DFT results

monoclinic sodium nickel dioxide, -2.4% (001) biaxial strain by SevenNet-l3i5 (machine-learned potential) → volume 9.9 Å³/atom; vs expt.: unstrained NaNiO2 (C2/m): volume = 9.98 Å³/atom (diffraction)
ordered Mg0.5Zn0.5Se0.25Te0.75 (space group Fmm2), -1% strain applied along the [100] axis by DFT-PBEsol → volume 28.7 Å³/atom
dipotassium hexachlorotungstate (K2WCl6) (space group Fm-3m) by PET-MAD-S 1.6 (machine-learned potential) → volume 25.6 Å³/atom
ordered Hf0.25Zr0.75S2 (space group P1), -2.4% strain applied along the [100] axis by DFT-PBE → volume 20.5 Å³/atom
wurtzite gallium monophosphide by PET-MAD-S 1.6 (machine-learned potential) → volume 20.2 Å³/atom; vs expt.: GaP (F-43m): volume = 20.24 Å³/atom (diffraction)
CdZn2P2 (space group P-42m) by PET-OMat-S (machine-learned potential) → volume 20.6 Å³/atom
ordered Sn0.5Si0.5O2 (space group Pmmm), at a pressure of 10 GPa by PBE+D3(BJ) → volume 9.9 Å³/atom
ordered Sn0.25Si0.25Ge0.5 (space group R3m) by PET-OMAD-S (machine-learned potential) → volume 24.7 Å³/atom
NiAgIn (space group P3m1), -1% strain applied along the [1-100] axis by CHGNet 0.3.0 (machine-learned potential) → volume 16.7 Å³/atom
MoSTe (space group R3m) by rev-vdW-DF2 → volume 21.2 Å³/atom
Ti2Ta2Ru5Al (space group Amm2), -1% strain applied along the [001] axis by MACE-MPA-0 (machine-learned potential) → volume 14.8 Å³/atom
body-centered cubic gold by DFT-PBEsol (remark: doubtful) → volume 17.3 Å³/atom; vs expt.: Au (Fm-3m): volume = 16.88 Å³/atom (293 K, diffraction)
MnP-type nickel monosilicide by DFT-PBE → volume 12.2 Å³/atom; vs expt.: volume = 12.09 Å³/atom (diffraction)
ThNi2 (space group Fd-3m) by DFT-r2SCAN → volume 16.0 Å³/atom; vs expt.: ThNi2 (P6/mmm): volume = 17.50 Å³/atom (diffraction)
Pb6S5Se (space group P-3m1), +2.4% (0001) biaxial strain by DFT-PBE → volume 28.2 Å³/atom
iron palladium (FePd) (space group R-3m) by PET-OMat-S (machine-learned potential) → volume 13.9 Å³/atom